{"compound": "HfTaGe", "space_group": "I4/mmm, No. 139", "method": "r2SCAN", "DOS near E_F (about ±0.2 eV) [states/eV per atom]": 0.405, "VRH shear modulus G [GPa]": 76.83, "VRH Young's modulus [GPa]": 199.9, "elastic modulus C11 [GPa]": 218.4, "elastic modulus C12 [GPa]": 173.6, "elastic modulus C13 [GPa]": 97.12}
{"compound": "KMgIrCl6", "space_group": "P312", "method": "PET-MAD-S 1.6 (machine-learned potential)", "V/N [A^3/atom]": 26.7}
{"compound": "InSbSe4", "space_group": "P2/m, No. 10", "method": "HISS", "calculated band gap [eV]": 0.00}
{"compound": "SnAsO4", "space_group": "I-4m2, No. 119", "method": "optB88-vdW", "DOS near E_F (about ±0.2 eV) [states/eV per atom]": 0.170}
{"compound": "Mn2Ga2Si", "space_group": "P-3m1, No. 164", "system": "-2% biaxial strain in the (0001) plane", "method": "r2SCAN", "DOS near E_F (about ±0.2 eV) [states/eV per atom]": 0.425, "spin polarization P close to the Fermi level [%]": -29.95, "largest on-site spin moment [Bohr magnetons]": 2.439}
{"compound": "Kr", "space_group": "Fm-3m, No. 225", "system": "at 2 GPa", "method": "r2SCAN", "onset of the high-absorption region (α ≥ 10/μm) [eV]": 8.912, "589 nm reflectivity [%]": 4.275, "refractive index at 589 nm": 1.521, "optical constant k at λ = 589 nm": 0.000, "refractive index at 193 nm": 1.645, "optical constant k at λ = 193 nm": 0.000, "observed": "Kr (solid, Fm-3m) at ambient pressure: refractive index 1.346 (at 546.1 nm, solid at the triple point)"}
{"compound": "BeZnSe2", "space_group": "Cm, No. 8", "system": "+0.8% uniaxial strain along [010]", "method": "HSE06", "a-axis length [angstrom]": 12.65, "lattice parameter b [angstrom]": 3.845, "unit-cell parameter c [angstrom]": 6.662, "volumetric mass density [g/cm³]": 4.830, "mean nearest-neighbour distance [angstrom]": 2.290, "shortest Be–neighbor distance in the first coordination shell [angstrom]": 2.219}
{"compound": "TaPt6Sn", "space_group": "P4/mmm, No. 123", "system": "on the lattice of TaPt6Ga", "method": "PET-MAD-S 1.6 (machine-learned potential)", "elastic modulus C44 [GPa]": 98.44, "polycrystalline Poisson's ratio ν (Hill average)": 0.332, "polycrystalline longitudinal sound velocity [km s⁻¹]": 4.230, "transverse wave speed c_T in a polycrystalline solid [km s⁻¹]": 2.120, "Debye temperature (elastic) [K]": 284.9}
{"compound": "In5GaAs2Sb4", "space_group": "Pm, No. 6", "method": "HSE06", "remark": "doubtful: it includes the strain energy of another functional's geometry", "formation energy per atom [eV atom⁻¹]": -0.02}
{"compound": "ordered SrPt2Sn0.5Ge0.5Si", "space_group": "P-4m2, No. 115", "system": "at 4 GPa", "method": "TASK", "DOS near E_F (about ±0.2 eV) [states/eV per atom]": 0.347}
{"compound": "RbAuC2", "space_group": "P4/mmm", "method": "PET-MAD-S 1.6+D3(BJ) (machine-learned potential)", "B_0 [GPa]": 38}
{"compound": "LaAg2GeSb", "space_group": "P4/nmm, No. 129", "method": "PBEsol", "remark": "doubtful", "DOS near E_F (about ±0.2 eV) [states/eV per atom]": 0.154}
{"compound": "MgAl2O4", "space_group": "R3m", "system": "-3.6% uniaxial strain along [11-20], other dimensions held", "method": "HSEsol", "calculated band gap [eV]": 6.86}
{"compound": "O1-NiO2", "space_group": "P-3m1", "system": "+0.8% uniaxial strain along [1-100]", "method": "LDA", "remark": "doubtful: it relaxed to a cell whose proportions differ from the given one's by over 8%", "average electron effective mass [mₑ]": 0.72}
{"compound": "BeMgO2", "space_group": "I-42d, No. 122", "method": "PBEsol", "B_0 [GPa]": 158}
{"compound": "TaPd5Si", "space_group": "P4/mmm", "method": "PBEsol", "DOS near E_F (about ±0.2 eV) [states/eV per atom]": 0.726, "VRH shear modulus G [GPa]": 59.94, "VRH Young's modulus [GPa]": 164.2, "elastic modulus C11 [GPa]": 268.3, "elastic modulus C12 [GPa]": 201.2, "elastic modulus C13 [GPa]": 164.2}
{"compound": "Ba2LuScAu2Te6", "space_group": "C2/m, No. 12", "method": "HSE06", "calculated band gap [eV]": 0.95}
{"compound": "CrCo7", "space_group": "P-6m2", "method": "r2SCAN", "remark": "doubtful", "formation energy per atom [eV atom⁻¹]": 0.08}
{"compound": "MnCoSn2", "space_group": "P6/mmm, No. 191", "system": "spins parallel", "method": "HSE12s", "largest on-site spin moment [Bohr magnetons]": 3.893}
{"compound": "NdPd2Sn2", "space_group": "I4/mmm, No. 139", "system": "on the lattice of NdPd2Ge2", "method": "mBEEF", "net spin moment [Bohr magnetons per atom]": 0.72}
{"compound": "SiC", "space_group": "P3m1, No. 156", "method": "LDA", "V/N [A^3/atom]": 10.2, "observed": "SiC (24-layer polytype, R3m): volume 10.37 Å³/atom (diffraction)"}
{"compound": "RuRhCo4", "space_group": "C2/m, No. 12", "method": "HSE06", "remark": "doubtful: it includes the strain energy of another functional's geometry", "formation energy per atom [eV atom⁻¹]": 0.18}
{"compound": "ordered InP0.25As0.25Sb0.5", "space_group": "Aem2, No. 39", "system": "at 0.5 GPa", "method": "r2SCANh", "calculated band gap [eV]": 0.54}
{"compound": "Ti3IrPt2Si3", "space_group": "P3m1, No. 156", "method": "r2SCAN+rVV10", "remark": "doubtful: the average over energy may be far from the value at the Fermi level itself, and can even change the other way", "DOS near E_F (about ±0.2 eV) [states/eV per atom]": 0.486}
{"compound": "GeTeF6", "space_group": "R-3, No. 148", "system": "at 15 GPa", "method": "optB86b-vdW", "remark": "doubtful", "average electron effective mass [mₑ]": 0.78}
{"compound": "Ag3Ga2BiSe6", "space_group": "C2/m, No. 12", "method": "PET-OMAD-S (machine-learned potential)", "formation energy per atom [eV atom⁻¹]": -0.26}
{"compound": "IrPtCo6Si4", "space_group": "Pm, No. 6", "method": "PBEsol", "shortest Ir–neighbor distance in the first coordination shell [angstrom]": 2.390, "longest Ir–neighbour distance in the first coordination sphere [angstrom]": 2.714}
{"compound": "AuAgSn4", "space_group": "Imma, No. 74", "method": "PET-OMat-S (machine-learned potential)", "remark": "doubtful: it relaxed to a cell whose proportions differ from the given one's by over 8%", "V/N [A^3/atom]": 26.1}
{"compound": "chalcopyrite AgGaS2", "space_group": "I-42d, No. 122", "method": "PBEsol", "average electron effective mass [mₑ]": 0.12}
{"compound": "Mg2CuScSe4", "space_group": "I-4", "system": "at 6 GPa", "method": "PBEsol", "remark": "doubtful", "hole effective mass (harmonic mean over directions) [mₑ]": 1.614}
{"compound": "VBAsO", "space_group": "P4/nmm", "method": "MS2", "DOS near E_F (about ±0.2 eV) [states/eV per atom]": 0.310, "spin polarization P close to the Fermi level [%]": 80.59, "largest on-site spin moment [Bohr magnetons]": 2.284}
{"compound": "TaP", "space_group": "I4_1md, No. 109", "method": "PBEsol", "B_0 [GPa]": 220, "observed": "bulk modulus 225 GPa (synchrotron XRD in a diamond anvil cell)"}